First-principles data

With an independent-particle absorption spectrum (r2SCAN, shifted to HSE06's gap), we obtain for cesium lithium sulfate [P6₃] (gap: HSE06, wavelength: 589, thickness: 500) a calculated offset of the absorption edge above Eg of 1.18 eV, a polarization anisotropy of the absorption onset of 0.07 eV, an absorption coefficient at 589 nm of 0.00 per μm, a theoretical maximum solar cell efficiency for a film 500 nm thick of 0.0 % and an Abbe value of 79.7. Calculations on Gd2Ir3Ga [R-3m] with the Hubbard-I limit (on PBEsol, with multiplets scaled to measurement) yield a f-ion valence in the Hubbard-I approximation of 3 and a Hubbard-I excitation energy for fⁿ → fⁿ⁺¹ + valence-band hole of 5.0 eV.